1. AgAl2S3I (space group Cm, no. 8): DD-RSH-CAM calculated direct band gap 3.644 eV
2. TaNbIr6 (space group P-6m2), +4.5% biaxial strain in the (0001) plane, other dimensions held: DFT (r2SCAN) nearest-neighbor distance averaged over all atoms 2.781 angstrom, shortest Ir–X distance (X in the first shell) 2.773 angstrom, distance from iridium to the furthest atom in its first coordination sphere 2.950 angstrom
3. Mo3VS2Se6 (space group Pm, no. 6): PBEsol+DMFT max. long-lived d moment (PM state) 0.362 μB, largest instantaneous d-shell moment m_inst 1.838 μB, quasi-particle mass in units of the bare band mass 1.268
4. V2Cr2C3 (space group C2/m, no. 12): optB88-vdW (remark: doubtful: it includes the strain energy of another functional's geometry) enthalpy of formation -0.36 eV atom⁻¹
5. Ce2AgAuSi2 (space group P3m1), -1.5% uniaxial strain along [1-100]: DFT (PBEsol) a-axis lattice constant 4.275 angstrom, lattice parameter c 7.931 angstrom, density 8.416 g/cm³, nearest-neighbor distance averaged over all atoms 2.692 angstrom, shortest Au–X distance (X in the first shell) 2.469 angstrom, distance from gold to the furthest atom in its first coordination sphere 2.483 angstrom
6. Na2SeO4 (sodium selenate) (space group Cmcm, no. 63), +1.5% [010] uniaxial strain, lateral dimensions fixed: DFT-LDA calculated direct band gap 3.349 eV
7. Sr2Pt3LiSb4 (space group P-4m2, no. 115): PET-OMat-S (machine-learned potential) Voigt–Reuss–Hill shear modulus 16.70 GPa, E_Hill 46.46 GPa, stiffness matrix element C11 97.37 GPa, stiffness matrix element C12 48.61 GPa, stiffness matrix element C13 61.79 GPa, stiffness matrix element C33 106.7 GPa
8. NaTaO3 (space group Cmcm): DFT (r2SCAN) enthalpy of formation -2.93 eV atom⁻¹; vs expt.: NaTaO3 (orthorhombic perovskite, Pnma): formation enthalpy = -1378 kJ/mol, or -2.856 eV/atom (powder, 298 K, oxide melt solution calorimetry with thermochemical cycle)